DFT results

According to PET-OMAD-S (machine-learned potential), L12 PdAu<sub>3</sub> in Pm-3m, No. 221 has a speed of sound (longitudinal, polycrystalline) of 3.485 km/s, an isotropic aggregate V<sub>S</sub> of 1.371 km/s and a θ<sub>D</sub>^el of 182.7 K.
According to SevenNet-l3i5 (machine-learned potential), cubic ordered Mo<sub>3</sub>Al<sub>0.5</sub>In<sub>0.5</sub> in Pm-3, No. 200 has a speed of sound (longitudinal, polycrystalline) of 6.113 km/s, an isotropic aggregate V<sub>S</sub> of 2.751 km/s and a θ<sub>D</sub>^el of 366.1 K.
At the rigid-ion Morse (force field) level, cubic titanium orthosilicate in F-43m, No. 216 shows a speed of sound (longitudinal, polycrystalline) of 8.936 km/s, an isotropic aggregate V<sub>S</sub> of 4.211 km/s and a θ<sub>D</sub>^el of 519.8 K.
At the optB86b-vdW level, ScSi3 in Pm-3m (on the lattice of ScGa3) shows a speed of sound (longitudinal, polycrystalline) of 5.717 km/s, an isotropic aggregate V<sub>S</sub> of 3.023 km/s and a θ<sub>D</sub>^el of 391.1 K.
At the MACE-MPA-0 (machine-learned potential) level, β-cobalt aluminide shows a speed of sound (longitudinal, polycrystalline) of 7.475 km/s, an isotropic aggregate V<sub>S</sub> of 4.339 km/s and a θ<sub>D</sub>^el of 633.7 K. Measurements on CoAl (Pm-3m) find a Debye temperature of 630 K (calorimetric, adiabatic low-temperature calorimetry).
According to PBEsol, cubic Pd<sub>3</sub>Ru intermetallic in Pm-3m, No. 221 has a speed of sound (longitudinal, polycrystalline) of 5.478 km/s, an isotropic aggregate V<sub>S</sub> of 2.827 km/s and a θ<sub>D</sub>^el of 389.1 K.
According to PBE, KInSn in F-43m has a speed of sound (longitudinal, polycrystalline) of 2.845 km/s, an isotropic aggregate V<sub>S</sub> of 1.583 km/s and a θ<sub>D</sub>^el of 159.8 K.
According to PBEsol, orthorhombic MnFePdNi<sub>5</sub> intermetallic in Immm, No. 71 has a speed of sound (longitudinal, polycrystalline) of 6.139 km/s, an isotropic aggregate V<sub>S</sub> of 3.366 km/s and a θ<sub>D</sub>^el of 497.1 K.
At the PET-OMAD-S (machine-learned potential) level, cubic niobium nitride (at 9 gigapascals) shows a speed of sound (longitudinal, polycrystalline) of 8.071 km/s, an isotropic aggregate V<sub>S</sub> of 4.256 km/s and a θ<sub>D</sub>^el of 652.4 K. In experiments on NbN (Fm-3m) at ambient pressure, the Debye temperature is 363 K (calorimetric, heat capacity). In experiments on NbN (hexagonal epsilon-NbN, P63/mmc) at ambient pressure, the longitudinal speed of sound is 8.77 km/s (ceramic, 300 K, ultrasonic interferometry) and the transverse speed of sound is 4.91 km/s (ceramic, 300 K, ultrasonic interferometry).
According to EAM (force field), L12 Pt<sub>3</sub>Ti has a speed of sound (longitudinal, polycrystalline) of 4.085 km/s, an isotropic aggregate V<sub>S</sub> of 1.674 km/s and a θ<sub>D</sub>^el of 226.3 K.
According to PET-OMat-S (machine-learned potential), cubic BaTiO3 in Pm-3m has a speed of sound (longitudinal, polycrystalline) of 7.114 km/s, an isotropic aggregate V<sub>S</sub> of 4.198 km/s and a θ<sub>D</sub>^el of 587.1 K. Experiment gives BaTiO3 (P4mm) a longitudinal speed of sound of 5470 m/s (298 K, poled ceramic, along poling axis, constant D (piezoelectrically stiffened)) and a transverse speed of sound of 2.9 km/s.
According to EAM (force field), bcc tungsten has a speed of sound (longitudinal, polycrystalline) of 5.193 km/s, an isotropic aggregate V<sub>S</sub> of 2.869 km/s and a θ<sub>D</sub>^el of 378.9 K. In the lab, it shows a longitudinal speed of sound of 5200 m/s (typical value), a transverse speed of sound of 2.9 km/s and a Debye temperature of 400 K (compiled low-temperature limit).
At the MACE-MPA-0 (machine-learned potential) level, monoclinic SnSi<sub>2</sub>Ge<sub>3</sub> in Cm, No. 8 (Cm-ordered) shows a speed of sound (longitudinal, polycrystalline) of 4.764 km/s, an isotropic aggregate V<sub>S</sub> of 2.566 km/s and a θ<sub>D</sub>^el of 295.8 K.
According to PET-MAD-S 1.6 (machine-learned potential), L12 yttrium trialuminide in Pm-3m, No. 221 has a speed of sound (longitudinal, polycrystalline) of 6.360 km/s, an isotropic aggregate V<sub>S</sub> of 4.018 km/s and a θ<sub>D</sub>^el of 491.6 K.
At the r2SCAN level, cubic iron(II,III) oxide in F-43m, No. 216 shows a speed of sound (longitudinal, polycrystalline) of 7.365 km/s, an isotropic aggregate V<sub>S</sub> of 3.455 km/s and a θ<sub>D</sub>^el of 527.3 K. Experiment gives Fe3O4 (magnetite, Fd-3m) a Debye temperature of 633 K (from elastic constants). Experiment gives Fe3O4 (magnetite, inverse spinel, Fd-3m) a longitudinal speed of sound of 7157 m/s, or 7.157 km/s (single crystal, isotropic aggregate average from single-crystal constants, GHz ultrasonic interferometry) and a transverse speed of sound of 3407 m/s, or 3.407 km/s (single crystal, isotropic average from single-crystal constants, GHz ultrasonic interferometry).
According to MACE-MPA-0 (machine-learned potential), C15 Laves phase BaPd2 in Fd-3m (on the lattice of BaRh2) has a speed of sound (longitudinal, polycrystalline) of 3.820 km/s, an isotropic aggregate V<sub>S</sub> of 1.925 km/s and a θ<sub>D</sub>^el of 233.6 K.
At the MACE-MPA-0 (machine-learned potential) level, cubic lanthanum platinum bismuthide in F-43m, No. 216 (lattice fixed to that of DyPtBi) shows a speed of sound (longitudinal, polycrystalline) of 3.940 km/s, an isotropic aggregate V<sub>S</sub> of 1.755 km/s and a θ<sub>D</sub>^el of 200.9 K.
According to SevenNet-0 (machine-learned potential), CdIn2 in Fm-3m has a speed of sound (longitudinal, polycrystalline) of 2.629 km/s, an isotropic aggregate V<sub>S</sub> of 0.892 km/s and a θ<sub>D</sub>^el of 98.93 K.
At the PET-OMat-S (machine-learned potential) level, cubic ScNi<sub>3</sub> intermetallic in Pm-3m, No. 221 shows a speed of sound (longitudinal, polycrystalline) of 5.698 km/s, an isotropic aggregate V<sub>S</sub> of 3.039 km/s and a θ<sub>D</sub>^el of 433.5 K.
According to PET-MAD-S 1.6 (machine-learned potential), cubic AgAl<sub>3</sub> intermetallic in Pm-3m, No. 221 has a speed of sound (longitudinal, polycrystalline) of 5.420 km/s, an isotropic aggregate V<sub>S</sub> of 2.714 km/s and a θ<sub>D</sub>^el of 358.9 K.
At the LDA level, CuAu-I ordered In<sub>0.5</sub>Ga<sub>0.5</sub>As (remark: doubtful: the run may have ended in a false, metastable or unconverged electronic or spin state) shows a speed of sound (longitudinal, polycrystalline) of 4.427 km/s, an isotropic aggregate V<sub>S</sub> of 2.381 km/s and a θ<sub>D</sub>^el of 271.7 K.
According to MACE-MPA-0 (machine-learned potential), cubic Ru<sub>3</sub>Pt intermetallic in Pm-3m, No. 221 has a speed of sound (longitudinal, polycrystalline) of 6.278 km/s, an isotropic aggregate V<sub>S</sub> of 3.600 km/s and a θ<sub>D</sub>^el of 491.5 K.
At the PET-OMAD-S (machine-learned potential) level, Rb2TaNbO6 in Fm-3m shows a speed of sound (longitudinal, polycrystalline) of 7.081 km/s, an isotropic aggregate V<sub>S</sub> of 4.124 km/s and a θ<sub>D</sub>^el of 578.6 K.
At the PET-OMat-S (machine-learned potential) level, cubic MoCd<sub>3</sub> intermetallic in Pm-3m, No. 221 shows a speed of sound (longitudinal, polycrystalline) of 4.468 km/s, an isotropic aggregate V<sub>S</sub> of 2.417 km/s and a θ<sub>D</sub>^el of 300.6 K.
According to CHGNet 0.3.0 (machine-learned potential), B2 ruthenium aluminide in Pm-3m, No. 221 has a speed of sound (longitudinal, polycrystalline) of 5.768 km/s, an isotropic aggregate V<sub>S</sub> of 2.404 km/s and a θ<sub>D</sub>^el of 340.2 K.
According to PBEsol, cubic Sc<sub>3</sub>BSn in Pm-3m, No. 221 (lattice fixed to that of Sc<sub>3</sub>BPb) has a speed of sound (longitudinal, polycrystalline) of 6.335 km/s, an isotropic aggregate V<sub>S</sub> of 3.998 km/s and a θ<sub>D</sub>^el of 483.7 K.
At the MACE-MPA-0 (machine-learned potential) level, cubic sodium strontium indium phosphide (NaSrIn<sub>3</sub>P<sub>4</sub>) in P-43m, No. 215 shows a speed of sound (longitudinal, polycrystalline) of 4.017 km/s, an isotropic aggregate V<sub>S</sub> of 1.662 km/s and a θ<sub>D</sub>^el of 183.6 K.
At the MACE-MPA-0 (machine-learned potential) level, cubic MnPtAgPb intermetallic in F-43m, No. 216 shows a speed of sound (longitudinal, polycrystalline) of 2.938 km/s, an isotropic aggregate V<sub>S</sub> of 0.892 km/s and a θ<sub>D</sub>^el of 114.2 K.
At the MACE-MPA-0 (machine-learned potential) level, cubic WNiAl<sub>2</sub> intermetallic in Fm-3m, No. 225 shows a speed of sound (longitudinal, polycrystalline) of 5.126 km/s, an isotropic aggregate V<sub>S</sub> of 2.121 km/s and a θ<sub>D</sub>^el of 300.2 K.
At the MACE-MPA-0 (machine-learned potential) level, L21 AlFe<sub>2</sub>Nb shows a speed of sound (longitudinal, polycrystalline) of 7.372 km/s, an isotropic aggregate V<sub>S</sub> of 4.160 km/s and a θ<sub>D</sub>^el of 585.9 K.
According to PET-OMat-S (machine-learned potential), HfVSi in F-43m has a speed of sound (longitudinal, polycrystalline) of 3.626 km/s, an isotropic aggregate V<sub>S</sub> of 1.369 km/s and a θ<sub>D</sub>^el of 173.2 K.
At the PBE level, orthorhombic yttrium orthoaluminate in Imma, No. 74 shows a speed of sound (longitudinal, polycrystalline) of 7.771 km/s, an isotropic aggregate V<sub>S</sub> of 4.330 km/s and a θ<sub>D</sub>^el of 657.7 K. Experimentally, YAlO3 (Pnma) has a longitudinal speed of sound of 8.13 km/s (at room temperature, from the elastic moduli and density). Experimentally, YAlO3 (perovskite structure, Pnma) has a transverse speed of sound of 4.57 km/s (polycrystal).